[PBE] Pb2ZnS2Te in I4mm, at 3 GPa: DOS within ~0.2 eV of EF = 0.212 states/eV per atom
[revTPSS] ordered TiSi0.5Ge0.5 in #47: DOS within ~0.2 eV of EF = 0.574 states/eV per atom
[PBEsol] N3 Nb2 V1 in #187, pressure: 16 GPa: DOS within ~0.2 eV of EF = 0.145 states/eV per atom
[PBEsol] ZrN in P63/mmc, -3% biaxial strain in the (0001) plane: DOS within ~0.2 eV of EF = 0.293 states/eV per atom, elastic strain energy = 40.64 meV atom⁻¹, avg. in-plane stress (+ = tension) = -18.67 GPa
[PBE] Bi2 Mg1 in #63: DOS within ~0.2 eV of EF = 0.527 states/eV per atom
[PBE] CuO in P63mc: DOS within ~0.2 eV of EF = 1.136 states/eV per atom, mean Fermi velocity ⟨vF⟩ = 2.243 10⁵ m/s
[r2SCAN] As1 Pt1 Sr1 in #194, under uniaxial strain of -3.6% in the [1-100] direction: DOS within ~0.2 eV of EF = 0.535 states/eV per atom, elastic strain energy = 10.36 meV atom⁻¹, tension-positive uniaxial stress = -4.090 GPa
[PBEsol] MoB-type tungsten monoboride, (001)-plane biaxial strain: -3%: DOS within ~0.2 eV of EF = 0.287 states/eV per atom
[PBE] Ge2 Rb1 Ru2 in #70, +2% biaxial strain in (100), no Poisson relaxation (remark: doubtful): DOS within ~0.2 eV of EF = 0.543 states/eV per atom
[PBE] Cd1 Mg2 Te6 W1 in #87: DOS within ~0.2 eV of EF = 0.685 states/eV per atom
[PBEsol] Ge1 Pd4 Ti1 in #187, pressure: 3 GPa: DOS within ~0.2 eV of EF = 0.715 states/eV per atom
[PBE] Bi2FeAlO6 in C2/m: DOS within ~0.2 eV of EF = 0.286 states/eV per atom, electron spin polarization in an energy window around EF = -59.83 %
[rSCAN] C1 Hf1 Mo1 N1 in #156: DOS within ~0.2 eV of EF = 0.350 states/eV per atom, mean Fermi velocity ⟨vF⟩ = 3.631 10⁵ m/s
[PBEsol] Cu1 Ni1 Sn1 in #139, lattice fixed to that of CuAuSn: DOS within ~0.2 eV of EF = 0.690 states/eV per atom
[GFN1-xTB (tight binding)] Nb2S3Se in P3m1, +2% biaxial strain in the (0001) plane, other dimensions held: DOS within ~0.2 eV of EF = 1.553 states/eV per atom, elastic strain energy = 5.476 meV atom⁻¹, avg. in-plane stress (+ = tension) = 2.335 GPa
[PW91] Ge4 Pd1 Pt1 Ti2 in #6, lattice fixed to that of PtPdNi2Ge4: DOS within ~0.2 eV of EF = 0.436 states/eV per atom
[PBEsol] C1 N1 Ta1 V1 in #160: DOS within ~0.2 eV of EF = 0.426 states/eV per atom, mean Fermi velocity ⟨vF⟩ = 4.675 10⁵ m/s
[BLYP] Cu3 Ir3 V2 in #115, pressure: 5 GPa: DOS within ~0.2 eV of EF = 0.855 states/eV per atom, electron spin polarization in an energy window around EF = 44.58 %, maximum atom-resolved spin moment = 0.994 μB
[PBE] trimolybdenum silicide (Mo3Si) in #225: DOS within ~0.2 eV of EF = 0.716 states/eV per atom, mean Fermi velocity ⟨vF⟩ = 4.515 10⁵ m/s
[PBEsol] Cu6Ir3Pt in P-6m2, -1.2% biaxial strain in the (0001) plane: DOS within ~0.2 eV of EF = 0.917 states/eV per atom, avg. in-plane stress (+ = tension) = -6.079 GPa
[PBE] Sc4 Te3 in #166: DOS within ~0.2 eV of EF = 0.797 states/eV per atom
[revTPSS] manganese bismuth (MnBi) in #194, pressure: 1.5 GPa: DOS within ~0.2 eV of EF = 0.440 states/eV per atom, mean Fermi velocity ⟨vF⟩ = 6.052 10⁵ m/s, electron spin polarization in an energy window around EF = 8.03 %, maximum atom-resolved spin moment = 3.449 μB; vs experimental value: MnBi (P63/mmc) at ambient pressure: ordered moment 3.9 μB (single crystal, for Mn, 5 K, single-crystal neutron diffraction)
[r2SCAN] ordered Zr0.5Ti0.5Si in #65: DOS within ~0.2 eV of EF = 0.516 states/eV per atom
[LDA] Ru2FePb in Fm-3m (remark: doubtful): DOS within ~0.2 eV of EF = 0.848 states/eV per atom, electron spin polarization in an energy window around EF = 27.26 %
[rev-vdW-DF2] SnSiC2 in Pmm2 (remark: doubtful: the k-mesh, or the interpolation on it, may be too coarse): DOS within ~0.2 eV of EF = 0.348 states/eV per atom
[r2SCAN+rVV10] As2 I1 S4 Sc1 in #123: DOS within ~0.2 eV of EF = 0.286 states/eV per atom
[PBEsol] Ag1 B1 Zn3 in #191, pressure: 6 GPa (remark: doubtful): DOS within ~0.2 eV of EF = 0.196 states/eV per atom
[LDA] Bi2 Cd1 Mg2 in #164: DOS within ~0.2 eV of EF = 0.312 states/eV per atom, Hill shear modulus = 7.27 GPa, Hill Young's modulus EH = 20.70 GPa, C11 = 56.18 GPa, C12 = 48.77 GPa, C13 = 32.69 GPa
[PBE+D3(BJ)] ordered ZrS1.5Te0.5 in #156, +3% biaxial strain in (0001), no Poisson relaxation: DOS within ~0.2 eV of EF = 0.432 states/eV per atom, elastic strain energy = 17.50 meV atom⁻¹, avg. in-plane stress (+ = tension) = 3.913 GPa
[r2SCAN] S3 Se3 Sn1 W2, 2D sheet: DOS within ~0.2 eV of EF = 0.466 states/eV per atom
[RPBE] Ni2GeSi in P21/m, +1.6% biaxial strain in the (100) plane, other dimensions held: DOS within ~0.2 eV of EF = 0.357 states/eV per atom, avg. in-plane stress (+ = tension) = 4.243 GPa
[PW91] Ag1 As1 Se2 in #166, pressure: 0.5 GPa: DOS within ~0.2 eV of EF = 0.111 states/eV per atom